Simulation summary

- Mg7Pd in C2/m, monoclinic: r2SCAN volume per atom 20 Å^3/atom
- Ta3C2 in R-3m, rhombohedral: r²SCAN+rVV10 volume per atom 13 Å^3/atom
- MgV2O6 in C2/c: r2SCAN volume per atom 13 Å^3/atom [experimental value: MgV2O6 (C2/m): volume = 11.28 Å³/atom (diffraction)]
- Cr2V5O8 in C2/m: r²SCAN+U volume per atom 10 Å^3/atom